Computed values

HSE gives the (10-10) face of ScS [P63/mmc, #194] (12.3 Å film) a work function of 3.39 eV.

TASK gives Ni_S (site 3 of 3) in HfS3 [P21/m, #11] (4.17% Ni) a theoretical widest gap near the Fermi level of 1.174 eV and a theoretical gap between filled and empty levels of 1.174 eV. In the lab, undoped HfS3 (P21/m) shows a band gap of 1.95 eV.

DFT-LDA predicts that the (11-20) surface of Mg2YCu2Ge2 [R-3m] (6.3 Å film) (remark: doubtful: the cells may differ in a second way, such as a distortion that only some of them made, so their differences needn't come from the stated change) has a density of states within about 0.2 eV of the Fermi level of 0.497 states/eV per atom.

HISS predicts that ZnAgAu6Sr2 [C2/m, #12] has a density of states within about 0.4 eV of the Fermi level of 0.300 states/eV per atom.

PET-OMat-S (machine-learned potential) gives MnCo2Fe3 [P-3m1] an energy of formation of 0.03 eV/atom.

GGA-PBEsol predicts that TaYN2O [Pmc21, #26] (remark: without LO-TO splitting) has a top optical phonon of 917 cm-1.

HSE gives Cd substituting for V in VIr3 [Pm-3m] (1 in 8) a substitution energy of 2.89 eV.

r²SCAN predicts that the (100) surface of InAu2Sb [Pmmn] (6.5 Å film) has a work function of 4.62 eV.

EAM (force field) predicts that the (110) face of Pd8W [I4/mmm, #139] (5.8 Å film) has a surface energy of 1.35 J/m2.

HSE predicts that the (010) surface of Ca2Ga3Al [Cm] (6.7 Å film) (remark: doubtful: it includes the strain energy of another functional's geometry) has a surface energy of 0.91 J/m2.

GGA-PBEsol gives the (010) face of FeSc2C2 [C2/m, #12] (9.2 Å film) a surface energy of 1.55 J/m2.

r²SCAN predicts that MnSi2 [I4/mmm, #139] has a density of states within about 0.4 eV of the Fermi level of 0.211 states/eV per atom, a spin polarisation near the Fermi level of 78.21 %, a largest spin moment on one atom of 1.156 μB and an orbital moment of the most magnetic element of -0.002 μB.